Calculated properties

MnP-type IrSi (space group Pnma) by GGA-PBEsol -> magnetization M 0.0 Bohr magnetons per atom
Eu3S4 (space group I-43d) by LAK -> magnetization M 2.7 Bohr magnetons per atom
cesium tetrachlorocuprate(II) (space group Pnma) by rev-vdW-DF2 (remark: in its own antiferromagnetic order) -> magnetization M 0.0 Bohr magnetons per atom; vs experiment: Cs2CuCl4 (tetragonal layered, I4/mmm): saturation moment per atom 0.1557 μB (in the basal plane, 2 K, SQUID magnetization)
Pb3Y5 (space group P63/mcm) by PBE+D3 -> magnetization M 0.0 Bohr magnetons per atom
GaGd4SbS9 (space group Aea2) by HSEsol (remark: in its own antiferromagnetic order) -> magnetization M 0.0 Bohr magnetons per atom
Heusler GaHfPd2 by revPBE+D3 -> magnetization M 0.0 Bohr magnetons per atom
C40 vanadium disilicide by r²SCAN -> magnetization M 0.0 Bohr magnetons per atom
thiospinel V2CuS4 by DFT-LDA (remark: in its own antiferromagnetic order) -> magnetization M 0.0 Bohr magnetons per atom
YFe3 (space group R-3m) by r2SCAN0 -> magnetization M 1.9 Bohr magnetons per atom; vs experiment: net moment 1.22 μB/atom (at a low temperature)
spinel tricobalt tetraoxide by DFT-LDA (remark: in its own antiferromagnetic order) -> magnetization M 0.0 Bohr magnetons per atom
cubic Laves phase Co2Nb by r2SCAN+rVV10 -> magnetization M 1.1 Bohr magnetons per atom
hcp holmium by vdW-DF-cx (remark: 4f moments left out) -> magnetization M 0.0 Bohr magnetons per atom; vs experiment: saturation moment per atom 10.34 μB (extrapolated to 0 K)
jamesonite FePb4Sb6S14 by DFT-LDA -> magnetization M 0.0 Bohr magnetons per atom
YbNaP2S6 (space group P-1) by DFT-LDA -> magnetization M 0.1 Bohr magnetons per atom
CePt (space group Cmcm) by r2SCAN+D3 -> magnetization M 0.5 Bohr magnetons per atom
CaC2-type gadolinium dicarbide by revPBE (remark: in its own antiferromagnetic order) -> magnetization M 0.0 Bohr magnetons per atom